First-principles data

In experiments on LiAg2Ge (Fm-3m), the volume is 15.82 Å³/atom (diffraction). DFT-LDA gives LiAg2Ge (lithium silver germanide) [Fm-3m, #225] an atomic volume of 15.0 Å³ per atom.

SevenNet-0 (machine-learned potential) predicts that K4SnS4 (potassium tin sulfide) [P-43m, #215] has an atomic volume of 32.3 Å³ per atom.

DFT (PBEsol) predicts that the Al-Hg compound AlHg [P-6m2, #187] has an atomic volume of 20.1 Å³ per atom.

PET-MAD-S 1.6+D3(BJ) (machine-learned potential) gives Al2NP [P-6m2, #187] (pressure: 6 GPa) an atomic volume of 15.0 Å³ per atom.

PET-OMat-S (machine-learned potential) predicts that ordered Sn0.1Si0.4Ge0.5 [R3m, #160] (-1.5% isotropic strain within the (10-10) plane) has an atomic volume of 22.9 Å³ per atom.

In the lab, FePO4 (Pnma) shows a volume of 11.32 Å³/atom (diffraction). r2SCAN meta-GGA predicts that olivine FePO4 [Pnma] (remark: not the ground state) has an atomic volume of 11.0 Å³ per atom.

RPBE predicts that ScYN2 (scandium yttrium nitride) [P4/mmm, #123] has an atomic volume of 13.4 Å³ per atom.

r²SCAN+D3(BJ) predicts that ordered SnS1.5Se0.5 [P3m1, #156] (pressure: 1 GPa) has an atomic volume of 22.9 Å³ per atom.

Experiment gives Si (Fd-3m) a volume of 20.02 Å³/atom (diffraction). r2SCAN meta-GGA predicts that silicon-XII has an atomic volume of 18.1 Å³ per atom.

Measurements on Bi (R-3m) find a volume of 35.07 Å³/atom (78 K, diffraction). DFT (PBE) predicts that alpha-bismuth has an atomic volume of 36.8 Å³ per atom.

In experiments on AuAgCd2 (Fm-3m), the volume is 18.35 Å³/atom (diffraction). DFT (PBEsol) gives the Au-Ag-Cd compound AuAgCd2 [Fm-3m, #225] an atomic volume of 18.2 Å³ per atom.

DFT (PBEsol) predicts that the Ti-Nb-Cu compound TiNbCu4 [Amm2, #38] (+1% isotropic strain within the (001) plane) has an atomic volume of 13.4 Å³ per atom.

rigid-ion Morse (force field) gives ordered Sn0.25Ge0.5Si0.25O2 [C2/m, #12] an atomic volume of 9.7 Å³ per atom.

PBE+D3(BJ) gives GaAlN2 [Pmn21] an atomic volume of 11.0 Å³ per atom.

DFT (PBE) predicts that Fe7NiB4 [Amm2] (at 10 GPa) has an atomic volume of 8.6 Å³ per atom.

DFT (PBE) predicts that TaMo5N6 [C2/m] has an atomic volume of 10.2 Å³ per atom.

Measurements on unstrained NaAuF4 (I4/mcm) find a volume of 13.90 Å³/atom (diffraction). DFT (PBE) predicts that NaAuF4 [I4/mcm] (+1% biaxial strain in the (110) plane) has an atomic volume of 15.2 Å³ per atom.

When AgAlSe2 (I-42d) is measured, the volume is 23.83 Å³/atom (diffraction). r2SCAN meta-GGA predicts that chalcopyrite silver aluminum selenide has an atomic volume of 24.6 Å³ per atom.

DFT (PBE) predicts that SiSn [Imm2] has an atomic volume of 27.8 Å³ per atom.

DFT (PBE) gives ZrCr4N5 (zirconium chromium nitride) [R-3m, #166] an atomic volume of 9.6 Å³ per atom.

PBEsol+D3(BJ) gives zinc silicon nitride [P-6m2, #187] an atomic volume of 11.1 Å³ per atom.

GFN1-xTB (tight binding) gives NbWS4 (niobium tungsten sulfide) [Cm, #8] an atomic volume of 16.3 Å³ per atom.

GFN1-xTB (tight binding) gives NbMo3S8 (niobium molybdenum sulfide) [Pmm2, #25] (+1.2% isotropic strain within the (010) plane) (remark: doubtful: it relaxed to a cell whose proportions differ from the given one's by over 8%) an atomic volume of 17.7 Å³ per atom.

MACE-MPA-0 (machine-learned potential) gives the Co-Pd compound Co2Pd [I4/mmm, #139] an atomic volume of 12.6 Å³ per atom.

In experiments on unstrained TlTaS3 (Pnma), the volume is 22.97 Å³/atom (diffraction). PET-OMat-S (machine-learned potential) gives TlTaS3 (thallium tantalum sulfide) [Pnma, #62] (ε_[100] = +2.25%, uniaxial) an atomic volume of 24.8 Å³ per atom.

DFT (PBEsol) predicts that Co3InPbS2 (cobalt indium lead sulfide) [R-3m, #166] (-1.5% isotropic strain within the (0001) plane) has an atomic volume of 15.2 Å³ per atom.

Measurements on Te (P3121) at ambient pressure find a volume of 33.94 Å³/atom (diffraction). PET-OMat-S+D3(BJ) (machine-learned potential) gives trigonal tellurium [P3121, #152] (pressure: 3 GPa) an atomic volume of 29.9 Å³ per atom.

DFT (PBEsol) gives ZnMgPI [P3m1, #156] an atomic volume of 27.8 Å³ per atom.

MACE-MPA-0+D3(BJ) (machine-learned potential) gives ordered KCl0.5Br0.5 [R-3m, #166] (-2% isotropic strain within the (0001) plane) an atomic volume of 32.5 Å³ per atom.

DFT-LDA predicts that the Mn-Cu-Zn compound MnCuZn2 [P4/mmm, #123] has an atomic volume of 11.7 Å³ per atom.

rev-vdW-DF2 gives Ge2SbGaS5 [P3m1, #156] an atomic volume of 20.7 Å³ per atom.

PET-OMat-S (machine-learned potential) gives V2NbMoO8 (vanadium niobium molybdenum oxide) [Cmmm, #65] (ε_[001] = -0.8%, uniaxial) (remark: doubtful: it relaxed to a cell whose proportions differ from the given one's by over 8%) an atomic volume of 11.3 Å³ per atom.